scheelite-type PrAsO4: calculated and measured properties

Lattice constant c: experiment: 11.682 Å (X-ray diffraction) | calculated: PBEsol 11.46 Å
Lattice constant a: experiment: 5.126 Å (X-ray diffraction) | calculated: PBEsol 5.121 Å